Crystal  Space group  Theory  Volume per atom [A^3/atom]  observed
Cs6GaSb3  P21/m  HSE06+D3  41.1  volume 44.01 Å³/atom (diffraction)
Ta2Cr4Si5  Ibam  DFT (PBEsol)  12.6  -
Be2SnSiP4  I-4  DFT (r2SCAN)  18.2  -
Na2ScIn3Te6  R-3m  r2SCAN+rVV10  29.3  -
GdMnNiCu3  Amm2  DFT (r2SCAN)  14.9  -
VOs3B4  P-6m2  DFT (r2SCAN)  10.2  -
LaCrO3  R-3c  r2SCAN+U  11.8  volume 11.79 Å³/atom (diffraction)
Co2AlB2  Cmmm  DFT (r2SCAN)  8.8  -
PbTe  P63/mmc  r2SCAN+rVV10  34.4  PbTe (Fm-3m): volume 33.90 Å³/atom (diffraction)
As2Se2S  C2/m  r2SCAN+rVV10  23.7  -
Li2SrTiSe4  I-42m  DFT (r2SCAN)  24.8  -
Ba2Ca3Cu4HgO10  P4/mmm  r2SCAN+U  14.3  -
Nd2Zr3O9  P-1  DFT (r2SCAN)  13.1  -
Mg2Ti2KrF14  P-1  DFT (r2SCAN)  15.0  -
Ba14CoHf12TaO42  P3m1  r2SCAN+rVV10  14.4  -
Ba3LaTi4O12  Im-3m  DFT (r2SCAN)  12.6  -
4H-SnS2  P63mc  HSE06+D3  21.8  -
Sr3Ca6Sn2GeS12  P3m1  r2SCAN+rVV10  24.3  -
Cu2Si  Fm-3m  DFT (r2SCAN)  13.7  -
NbGaSi  Cmcm  r2SCAN+D4  15.3  -
Zr8Re  R-3  DFT (r2SCAN)  22.2  -
InSn2Cl5  I4/mcm  r2SCAN+rVV10  27.0  -
Ca4AcIr  I4/m  DFT (r2SCAN)  39.2  -
Ge2Se  Cmmm  hybrid DFT (HSE06)  26.6  -